Computed values

Compound & Space group & Case & observed & Functional & Remark & Atomic volume [Å3/atom] \\
\hline
rhombohedral TaCo & R-3m & - & - & HSE06 & doubtful & 15.6 \\
tetragonal Zr$_{5}$Zn$_{2}$Al & I4/mmm & - & - & PET-MAD-S 1.6 (machine-learned potential) & - & 19.7 \\
orthorhombic MoP$_{2}$ & Cmc2$_{1}$ & - & - & r²SCAN+D3(BJ) & - & 14.5 \\
cubic Hf$_{6}$WSi & Pm-3 & - & - & HSEsol & - & 19.6 \\
CuZnHgBSe4 & I-4 & - & - & r2SCAN & - & 21.0 \\
orthorhombic KAgO$_{2}$ & Cmcm & - & - & PBEsol & - & 18.7 \\
monoclinic Mg$_{2}$Ni$_{2}$Si$_{3}$ & C2/m & at 4 GPa & - & r2SCAN & - & 13.4 \\
tetragonal PbGeTe$_{6}$ & P4/mmm & +2.4% isotropic strain within the (110) plane & - & r2SCAN & - & 32.4 \\
cubic perovskite NaNbO$_{3}$ & - & at 4 GPa & NaNbO3 (Pm-3m) at ambient pressure: volume 12.24 Å³/atom (diffraction) & PET-OMat-S+D3(BJ) (machine-learned potential) & - & 12.4 \\
tetragonal TaAu$_{5}$ & P4/mmm & - & - & optB88-vdW & - & 17.9 \\
tetragonal HfCrN & P4/nmm & +1% uniaxial deformation along [001] & - & r²SCAN+rVV10 & - & 11.8 \\
orthorhombic PtSe$_{2}$ & Pnnm & - & PtSe2 (P-3m1): volume 20.18 Å³/atom (diffraction) & r2SCAN & - & 21.0 \\
monoclinic Ge$_{13}$SiC$_{2}$ & Cm & -1% uniaxial deformation along [001] & - & r2SCAN & - & 19.4 \\
CePtSi & I41md & at 4.5 GPa & - & r2SCAN & - & 20.0 \\
tetragonal La$_{3}$Mg$_{4}$Y & P4/mmm & - & - & WC & - & 29.1 \\
rhombohedral Sc$_{4}$Ag$_{4}$Te$_{7}$Se & R3m & - & - & PET-OMAD-S (machine-learned potential) & - & 25.3 \\
trigonal TaPtS$_{3}$Se & P3m1 & - & - & rVV10 & - & 20.6 \\
WSe2F2 & Cmcm & - & - & rev-vdW-DF2 & doubtful: two programs disagree under rev-vdW-DF2 & 22.7 \\
TiGa2 & Cmmm & -1.2% uniaxial strain along [010] & - & PBEsol & - & 15.1 \\
Heusler TiPd$_{2}$Al & - & - & - & PET-OMat-S (machine-learned potential) & - & 15.3 \\
monoclinic BClBrI & P2$_{1}$/m & - & - & r²SCAN+D3(BJ) & - & 32.6 \\
PdNi4Cu4In3 & P3m1 & at 3 GPa & - & PBEsol & - & 13.1 \\
orthorhombic Ru$_{2}$AgCu$_{3}$ & Amm2 & -1.5% uniaxial deformation along [001] & - & HSE06 & - & 13.5 \\
tetragonal NiGeOS & P4/nmm & - & - & rev-vdW-DF2 & - & 17.3 \\
tetragonal PdZn$_{8}$ & I4/mmm & - & - & MACE-MPA-0 (machine-learned potential) & - & 14.6 \\
Fe2InO & I41/amd & - & - & r2SCAN & not the ground state & 16.8 \\
rhombohedral In$_{3}$Se$_{4}$ & R-3m & at 2 GPa & - & r²SCAN+D3(BJ) & - & 24.1 \\
trigonal LuAlSi$_{2}$ & P-3m1 & - & - & HISS & - & 18.7 \\
tetragonal Sr$_{2}$LuO$_{3}$F & P4/nmm & - & - & r2SCAN & - & 16.5 \\
rhombohedral In$_{6}$GaAs$_{7}$ & R3 & - & - & MACE-MPA-0 (machine-learned potential) & - & 28.9 \\
cubic Rb$_{2}$InBiBr$_{6}$ & Fm-3m & - & - & PET-OMat-S (machine-learned potential) & - & 42.6 \\
monoclinic S & P2$_{1}$/c & -1.2% uniaxial deformation along [001] & unstrained S (Fddd): volume 25.76 Å³/atom (298 K, diffraction) & HSE06+D3 & - & 27.8 \\